At the HSE level, tetragonal RbKBa₂P₂ (#115) ((2,2) superlattice) shows a formation energy per atom of -0.74 eV per atom.
At the GGA-PBEsol level, tetragonal LuTi₂Ir₂ (#139) shows a volume per atom of 18.5 Å³/atom.
According to HSE06+D3, a 2D sheet of silicon monophosphide has a calculated energy gap of 2.17 eV.
At the WC level, hexagonal Zr₆MnInBi (#174) (remark: doubtful: it includes the strain energy of another functional's geometry) shows a formation energy per atom of -0.28 eV per atom.
According to r²SCAN, Ba2ZnHgO4 (P21/m) (2 + 2 superlattice) (remark: doubtful: two programs disagree under PBEsol) has an average distance from Hg to its 2 nearest neighbors of 1.981 angstrom.
At the PBEsol+DMFT level, monoclinic La₂Ni₂SnSiN₂ (#11) ((2,2) superlattice) shows a largest paramagnetic-state d-shell local moment at long times of 0.063 μ_B, a largest instantaneous d-shell magnetic moment of 0.985 μ_B and a QP mass enhancement of 1.157.
At the EAM (force field) level, monoclinic Fe₃CoPd₂ (#10) shows a Voigt–Reuss–Hill shear modulus of 50.59 GPa, a modulus of elasticity (Hill average) of 137.6 GPa, a polycrystalline Poisson's ratio ν (Hill average) of 0.359, an isotropic aggregate V_P of 4.927 km s⁻¹, a transverse elastic wave velocity in the polycrystal of 2.307 km s⁻¹ and an elastic Debye temperature θ_D of 330.6 K.
When ZnO (P63mc) is measured, the Debye temperature is 440 K (calorimetric, adiabatic calorimetry below 20 K). When ZnO (zincite, P63mc) is measured, the longitudinal speed of sound is 6.4 km/s and the transverse speed of sound is 2.95 km/s. According to rigid-ion Morse (force field), rock-salt ZnO (Fm-3m) has an isotropic aggregate V_P of 6.784 km s⁻¹, a transverse elastic wave velocity in the polycrystal of 3.912 km s⁻¹ and an elastic Debye temperature θ_D of 620.4 K.
At the GGA-PBEsol level, tetragonal SrMgCoGa₂ (#123) shows a crystallographic density D_x of 5.097 g/cm^3, an average nearest-neighbor distance of 2.509 angstrom, a lattice constant a of 4.603 angstrom, a c-axis lattice parameter of 4.771 angstrom and an average distance from Sr to its 12 nearest neighbors of 3.295 angstrom.
At the r²SCAN level, orthorhombic TiMnV₄Mo₂ (#47) ((1,1) superlattice) shows an average distance from Mn to its 14 nearest neighbors of 2.749 angstrom.
At the r²SCAN level, VWIr4 (P2/m) (1 + 1 superlattice) shows a crystallographic density D_x of 19.48 g/cm^3, an average nearest-neighbor distance of 2.653 angstrom, a lattice constant a of 6.516 angstrom, a lattice parameter b of 2.742 angstrom, a c-axis lattice parameter of 9.898 angstrom and an interaxial angle β in the conventional cell of 104.6 °.
At the GGA-PBEsol level, tetragonal Ni₃HgGa₂ (#123) shows a DOS near E_F (about ±0.4 eV) of 0.488 states/eV per atom.
At the rev-vdW-DF2 level, a 2D sheet of GeSb₂Se₄ (remark: doubtful) shows an EA of 5.75 eV.
According to HSE, monoclinic BaSrSe₄Te₂ (#4) ((2,2) superlattice) has a calculated energy gap of 1.83 eV.
At the r²SCAN level, Co2Al2SiGe (P4mm) (1 + 1 superlattice) shows a near-E_F spin polarization of 28.80 %.
At the GGA-PBEsol level, monoclinic TiPtGeSi (#6) shows a volume per atom of 15.5 Å³/atom.
According to r²SCAN, cubic Zn₂C (#225) has a formation energy per atom of 0.60 eV per atom.
According to MEAM (force field), tetragonal MnCo₃ (#123) has a bulk elastic modulus of 187 GPa.
According to HSE, orthorhombic RbKAuP (#40) has an average electron effective mass of 0.36 mₑ.
At the WC level, TiNbCo4 (F-43m) (1 + 1 superlattice) shows a DOS near E_F (about ±0.4 eV) of 1.560 states/eV per atom, a near-E_F spin polarization of -10.75 % and a largest single-site spin moment (m_max) of 0.403 μ_B.
At the PET-OMat-S (machine-learned potential) level, hexagonal Cu₃Ni₃Sn₂ (#187) ((1,1) superlattice) shows a Voigt–Reuss–Hill shear modulus of 44.32 GPa, a modulus of elasticity (Hill average) of 120.0 GPa, a highest Gamma-point phonon wavenumber of the calculated cell of 237.3 cm-1, a polycrystalline Poisson's ratio ν (Hill average) of 0.354, an isotropic aggregate V_P of 4.607 km s⁻¹ and a transverse elastic wave velocity in the polycrystal of 2.192 km s⁻¹.
At the GGA-PBEsol level, Pd3Pt3Cu4 (P2/m) (1 + 1 superlattice) shows a DOS near E_F (about ±0.4 eV) of 0.848 states/eV per atom, a Voigt–Reuss–Hill shear modulus of 76.11 GPa, a modulus of elasticity (Hill average) of 204.2 GPa, a polycrystalline Poisson's ratio ν (Hill average) of 0.342, an isotropic aggregate V_P of 4.722 km s⁻¹ and a transverse elastic wave velocity in the polycrystal of 2.316 km s⁻¹.
At the r²SCAN level, tetragonal Ta₂V₂GeSi (#99) shows a volume per atom of 14.9 Å³/atom.
According to vdW-DF2, rhombohedral Zr₂InN (#166) (remark: doubtful: it includes the strain energy of another functional's geometry) has a formation energy per atom of -0.99 eV per atom.
At the GGA-PBEsol level, tetragonal LaMnGa (#129) shows a formation energy per atom of -0.23 eV per atom.
At the r²SCAN level, monoclinic Ga₄P₂SbAs (#6) ((2,2) superlattice) shows an average distance from As to its 4 nearest neighbors of 2.454 angstrom and an average distance from Sb to its 4 nearest neighbors of 2.580 angstrom.
At the GGA-PBEsol level, tetragonal Zr₃Ru₂Ir (#123) shows a formation energy per atom of -0.68 eV per atom.
At the GGA-PBEsol level, MnFeNi4GaSi (P4/mmm) (1 + 1 superlattice) shows a crystallographic density D_x of 8.246 g/cm^3, an average nearest-neighbor distance of 2.461 angstrom, a lattice constant a of 3.644 angstrom, a c-axis lattice parameter of 6.724 angstrom, an average distance from Ga to its 12 nearest neighbors of 2.536 angstrom and an average distance from Si to its 12 nearest neighbors of 2.487 angstrom.
According to GGA-PBEsol, Fe2CoGa (F-43m) has an index of refraction at 193 nm of 1.843 and a k (193 nm) of 1.675.
According to GGA-PBEsol, orthorhombic NbRuO₄ (#31) ((2,2) superlattice) has a DOS near E_F (about ±0.4 eV) of 0.456 states/eV per atom.
According to r²SCAN, V4MnCrAl2 (Pmmm) (2 + 2 superlattice) has a DOS near E_F (about ±0.4 eV) of 1.003 states/eV per atom.
In experiments on ZrGeO4 (I41/a), the volume is 10.41 Å³/atom (diffraction). According to r²SCAN, ZrGeO4 (Cmmm) has a volume per atom of 11.1 Å³/atom.